Simulation summary

According to vdW-DF2, a neutral Ba vacancy in BaPtP2 in P2/m (32-atom cell, from the pure elements) (remark: doubtful: it includes the strain energy of another functional's geometry) has a formation enthalpy of 3.02 eV.
At the HSE06 level, a neutral sulfur monovacancy (VS) in PdPS (palladium phosphide sulfide) in P213 (24-atom supercell, elemental reference states) (remark: doubtful: it includes the strain energy of another functional's geometry) shows a formation enthalpy of 1.86 eV.
At the r²SCAN+rVV10 level, arsenic at the tellurium position (AsTe) in RbCsTeSe in P3m1 (sublattice concentration 1/9) shows a net spin magnetic moment per cell of 1 μ_B and a highest spin moment of any atom of 0.332 μ_B.
According to OFR2, Tl2ReBr6 in C2/m (remark: not the ground state) has a highest spin moment of any atom of 2.336 μ_B.
According to GW (G₀W₀@r²SCAN), Fe2P2O7 (iron(II) pyrophosphate) in C2/m (remark: doubtful: the run may have ended in a false, metastable or unconverged electronic or spin state) has a theoretical band gap of 2.28 eV.
According to r²SCAN+rVV10, η-uranium(VI) oxide has a mean atomic volume of 13.2 A^3/atom. In experiments on UO3 (Pm-3m), the volume is 18.06 Å³/atom (diffraction).
At the optB86b-vdW level, L12 Fe3Ge (remark: doubtful) shows a degree of spin polarisation around E_F of -51.76 %.
At the r2SCAN level, a neutral cobalt-on-yttrium antisite (CoY) (17-fold site) in Al9Co2Y3 in C2/m (supercell of 28 atoms) shows an average outward displacement of the defect's nearest neighbors of -0.065 Å and a maximum displacement of a host atom from its unrelaxed position of 1.447 Å.
At the HSE06 level, half-Heusler TiCoAs in F-43m shows a shear modulus (VRH average) of 105.7 GPa, a VRH Young's modulus of 267.5 GPa, a stiffness matrix element C11 of 324.7 GPa, a stiffness matrix element C12 of 122.4 GPa, a stiffness matrix element C44 of 108.9 GPa and an isotropic Poisson ratio (VRH) of 0.265.
According to HSE12s, CaMgLaAg in P4mm has a density of states within about 0.4 eV of the Fermi energy of 0.732 states/eV per atom.
At the r²SCAN+D3(BJ)-ATM level, a neutral selenium monovacancy (VSe) (site 5 of 5) in Zn5MgSSe5 in Cm (supercell of 36 atoms) shows a theoretical largest gap near E_F of 2.165 eV and a theoretical HOMO-LUMO gap of 2.165 eV.
According to rVV10, a (100)-oriented film of IrLa2Ge (approximately 11 Å thick, indexed in the ordered unit cell, with Y on the outermost La sites) has a theoretical band gap of 0.00 eV.